First-principles data

GaSF in P3m1 was studied in rVV10, where its volume equals 19.7 Å³/atom.
Within PET-MAD-S 1.6 (machine-learned potential), Pt₅Ge₂ in C2/c (remark: doubtful) is found to have a volume of 16.0 Å³/atom.
Within r2SCAN+D3(BJ), WMo2ReSe8 in Pm is found to have a volume of 20.5 Å³/atom.
Within rev-vdW-DF2, Ge4BiSb3S4Te6 in Cm is found to have a volume of 27.9 Å³/atom.
Experimentally, Nb5Te4 (I4/m) has a volume of 21.63 Å³/atom (diffraction). Within DFT-PBEsol, Nb₅Te₄ in I4/m is found to have a volume of 21.3 Å³/atom.
Within DFT-PBEsol, Ni₃CoB₄ in Pm is found to have a volume of 7.8 Å³/atom.
Within DFT-r2SCAN, RuCrMo₂N₄ in P-3m1 is found to have a volume of 9.5 Å³/atom.
Within DFT (LDA), RuCo2NiAl4 in P4/mmm is found to have a volume of 11.6 Å³/atom.
Within r2SCAN+rVV10, OsSi₂ in Cmce is found to have a volume of 14.0 Å³/atom.
Ag2SiSSe2 in Cmc21 was studied in DFT-HSE06, where its volume equals 23.7 Å³/atom.
Within DFT-r2SCAN, Fe5Ni7 in Cmmm is found to have a volume of 11.1 Å³/atom.
Li2SrO2 in P-3m1 was studied in rigid-ion Morse (force field), where its volume equals 11.7 Å³/atom.
Ni₅Co₂Fe in Cmmm was studied in DFT-PBEsol, where its volume equals 10.5 Å³/atom.
FeZrP in Pnma was studied in WC, where its volume equals 13.7 Å³/atom.
NiPd7Cu2 in Amm2 was studied in DFT-HSE06 (remark: doubtful), where its volume equals 14.2 Å³/atom.
Within MACE-MPA-0 (machine-learned potential), Zn₂RuSc₂ in I4/mmm is found to have a volume of 16.9 Å³/atom.
Sn3Te in P4/mmm was studied in PET-OMat-S (machine-learned potential), where its volume equals 30.6 Å³/atom.
Pt₅Ag₄ in I4/mmm was studied in mBEEF, where its volume equals 15.7 Å³/atom.
Within EAM (force field), delta-Ni₂Al₃ in P-3m1 is found to have a volume of 13.4 Å³/atom.
In₄NiCoSc₆ in I4/mmm was studied in DFT-r2SCAN, where its volume equals 20.2 Å³/atom.
Within DFT-r2SCAN, Ga2Al2PSb3 in Pmm2 is found to have a volume of 26.8 Å³/atom.
W2IrRh in P4/mmm was studied in PET-OMat-S (machine-learned potential), where its volume equals 15.1 Å³/atom.
Within DFT-PBEsol, ZrTi3Pd4In2Sb2 in C2 is found to have a volume of 19.7 Å³/atom.
CsICl₆ in R-3m was studied in DFT-PBEsol, where its volume equals 32.0 Å³/atom.
When Sn4Pd (Ccce) is measured, the volume is 23.55 Å³/atom (diffraction). Within DFT-PBEsol, Sn₄Pd in Ccce is found to have a volume of 23.6 Å³/atom.
RuTi₅ in P6₃/mmc was studied in DFT-PBEsol, where its volume equals 16.2 Å³/atom.
Within CHGNet 0.3.0 (machine-learned potential), RhRu₂ in P-3m1 is found to have a volume of 14.0 Å³/atom.
Pt₃Rh₂V₃ in Pm was studied in DFT-r2SCAN, where its volume equals 14.0 Å³/atom.
In experiments on Li2ZnGeS4 (Pc), the volume is 19.84 Å³/atom (296 K, diffraction). Within PET-MAD-S 1.6 (machine-learned potential), Li2ZnGeS4 in Fmm2 is found to have a volume of 19.7 Å³/atom.
Within DFT-r2SCAN, CuZr₄Mg in P4/mmm is found to have a volume of 21.3 Å³/atom.
Experimentally, GaP (F-43m) has a volume of 20.24 Å³/atom (diffraction). Within DFT-PBEsol, GaP in R-3m is found to have a volume of 20.2 Å³/atom.
Within DFT-r2SCAN, NiLaAs₂ in P4/nmm is found to have a volume of 20.5 Å³/atom.